According to WC, GeSi4C (Cm) has a density of states within about 0.4 eV of the Fermi level of 0.131 states/eV per atom.

At the DFT (PBEsol) level, CsRbLiAlH6 (P3m1) shows a static permittivity of 8.

At the DFT (r2SCAN) level, fluorite O₂Th (pressurized to 12 GPa) shows a lattice constant a of 5.504 Å, a density of 10.52 g/cm³, a mean distance to the nearest neighbour of 2.383 Å, a shortest distance from Th to its first shell of neighbours of 2.383 Å, a longest distance from Th to its first shell of neighbours of 2.383 Å and a change in volume of -5.201 %. As measured, O2Th (Fm-3m) at ambient pressure has a density of 9.86 g/cm³ (298 K). As measured, O2Th (fluorite, Fm-3m) at ambient pressure has a = 5.596 Å (299 K, X-ray).

According to PET-MAD-S 1.6 (machine-learned potential), Bi₂O₆Sr (P-31m, no. 162) ((10-10) in-plane biaxial strain of +1.5%) has a volume of 16 Å³/atom. In experiments on unstrained Bi2O6Sr (P-31m), the volume is 15.77 Å³/atom (diffraction).

At the OFR2 level, AuPd₂Zn₃ (P4/mmm, no. 123) (pressurized to 2.5 GPa) shows a volume of 14 Å³/atom.

At the hybrid DFT (HSE06) level, AgBa₂FO₂ (R-3m, no. 166) shows a theoretical band gap of 4.1 eV.

According to hybrid DFT (HSE06), Cd₂OTe (I-42d, no. 122) (remark: without LO-TO splitting) has a top optical phonon of 406 cm-1.

At the SevenNet-0 (machine-learned potential) level, Ca2LiO2Br (R-3m) shows an energy of formation of -2.4 eV/atom.

According to DFT (r2SCAN), Ba₂CaNb₂O₉Sr (P-3m1, no. 164) has a volume of 15 Å³/atom.

At the DFT (PBEsol) level, HfReSn2S8 (C2/m) shows a density of states within about 0.4 eV of the Fermi level of 0.487 states/eV per atom, a shear modulus (Hill average) of 23.06 GPa, a Young's modulus (Hill average) of 56.86 GPa, a Poisson's ratio (Hill average) of 0.233, a longitudinal speed of sound in a polycrystal of 3.528 km/s and a transverse speed of sound in a polycrystal of 2.082 km/s.

At the hybrid DFT (HSE06) level, Pb₂SnTe₄Zn (P2/m, no. 10) shows a volume of 31 Å³/atom.

According to LDA (VWN), L12 Fe₃Pt ((110) in-plane biaxial strain of -1.2%) has a density of states within about 0.2 eV of the Fermi level of 1.218 states/eV per atom, a mean Fermi velocity of 2.909 10⁵ m/s, a spin polarisation near the Fermi level of -48.34 % and a largest spin moment on one atom of 2.671 μB. Experimentally, unstrained Fe3Pt (Cu3Au type, Pm-3m) has an ordered moment of 2.7 μB (for Fe, 4.2 K, atomically ordered).

According to MS-B86bl, Mo₂NZr (P4/nmm, no. 129) has a density of states within about 0.2 eV of the Fermi level of 0.519 states/eV per atom.

At the DFT (PBEsol) level, Cu₄InSc (F-43m, no. 216) (remark: without LO-TO splitting) shows a top optical phonon of 314 cm-1.

According to DFT (r2SCAN), K₂Pb₂Se₃ (C2/m, no. 12) has a volume of 37 Å³/atom.

At the DFT (r2SCAN) level, Na2In4I3Cl3 (C2) shows a mean distance from I to its 6 nearest neighbours of 3.394 Å and a mean distance from Cl to its 6 nearest neighbours of 3.154 Å.